Calculated properties

- Sn2Sc4C (space group #139): DFT-PBEsol volume 21 Å³ per atom
- Pt6Rh9Ti3H2(010) surface (space group #5): DFT (r2SCAN) surface energy 1.3 J/m²
- B2 AlRh, no spin: DFT (r2SCAN) volume 13 Å³ per atom
- GaSb, doped with 10^20.62 cm⁻³ Zn and 10^20.3 cm⁻³ Te, grown at 700 °C with anion share 0.9: HSE (33% exact exchange) defect energies in mass action log10 of the holes per cm³ 20.31, log10 of the compensating charge per cm³ 19.63, log10 of the solubility per cm³ 20.35, supersaturation 0.00994 eV
- Al41Ga6B1N48:Ge at a strain of −2%: VASP (PBEsol, Makov-Payne) (+/−) depth 0.134 eV, correlation energy U -0.156 eV, optical ionisation energy 1.51 eV
- AgY (space group #221): DFT-PBE net magnetic moment 0.0 μB per atom
- Sn2Pt5Ir (space group #107): DFT (r2SCAN) volume 16 Å³ per atom
- ZrSiTe (space group #63): DFT-PBE volume 25 Å³ per atom [measured: ZrSiTe (P4/nmm): volume = 21.58 Å³/atom (diffraction)]
- UPb2O5 (space group #10): DFT (r2SCAN) volume 16 Å³ per atom
- AgCuZnCl4 (space group Pc): DFT-PBEsol density 3.84 g/cm³
- IrLaLi2H8 (space group #147): DFT (r2SCAN) formation energy -0.6 eV per atom
- SiGe on Ge at −2.5% strain, with Si–Si pairs: our DFT code (r²SCAN) (remark: positive if it keeps its carrier in the second material) valence band offset 0.382 eV, conduction band offset -0.104 eV
- ZrBrCl (space group #164): HSE06+D3 calculated least direct gap 2.01 eV, density 5.23 g/cm³, energy above competing phases 10 meV/atom
- Mg2CuBi2 (space group P-4m2): a learned potential, which relaxed it where DFT didn't volume, as a learned potential alone relaxes it 23.68 Å³ per atom, formation energy, as a learned potential alone relaxes it -0.183 eV per atom, energy above rivals, as a learned potential alone relaxes it 30 meV per atom
- ZnBi2O6 (space group #162): DFT (r2SCAN) formation energy -0.9 eV per atom
- Ir2HfCa (space group #63): r²SCAN+rVV10 density 13.20 g/cm³, energy above competing phases 104 meV/atom, cohesive energy 6.65 eV/atom, states at Fermi level 0.37 per eV per atom